β-GeS2 (P21/c): theory against experiment

Volume
- calculated, HSE06+D3: 24.68 Å³/atom
- calculated, PBEsol: 26.86 Å³/atom
- calculated, rVV10: 25.91 Å³/atom
- calculated, vdW-DF3-opt2: 25.44 Å³/atom
- calculated, OFR2: 27.19 Å³/atom
- calculated, LAK: 27.4 Å³/atom
- calculated, LDA: 23.75 Å³/atom
- calculated, r2SCAN+D3: 25.87 Å³/atom
- calculated, revPBE+D3: 24.28 Å³/atom
- calculated, r2SCAN: 27.94 Å³/atom
- calculated, HSE06: 30.4 Å³/atom
- calculated, r2SCAN+rVV10: 25.83 Å³/atom
- calculated, vdW-DF-cx: 25.68 Å³/atom
- calculated, rev-vdW-DF2: 25.85 Å³/atom
- expt.: 25.78 Å³/atom (diffraction)

Formation energy
- calculated, vdW-DF3-opt2: -0.327 eV/atom
- calculated, r2SCANh: -0.418 eV/atom
- calculated, LAK: -0.41 eV/atom
- calculated, MS2: -0.423 eV/atom
- calculated, PBEsol: -0.334 eV/atom
- calculated, r2SCAN: -0.399 eV/atom
- calculated, HSE06: -0.397 eV/atom
- calculated, rev-vdW-DF2: -0.331 eV/atom
- calculated, r2SCAN+D4: -0.396 eV/atom
- calculated, r2SCAN+rVV10: -0.391 eV/atom
- calculated, optB88-vdW: -0.338 eV/atom
- calculated, LDA: -0.316 eV/atom
- calculated, HSEsol: -0.398 eV/atom
- calculated, BEEF-vdW: -0.345 eV/atom
- expt.: -125 kJ/mol, or -0.431 eV per atom (formation enthalpy, at 298 K, by fluorine bomb calorimetry)

Density
- calculated, r2SCAN+rVV10: 2.93 g/cm³
- calculated, HSE06+D3: 3.07 g/cm³
- expt.: 2.935 g/cm³ (α (high-temperature form))
- expt.: 2.89 g/cm³ (high-temperature form, single crystal, measured density)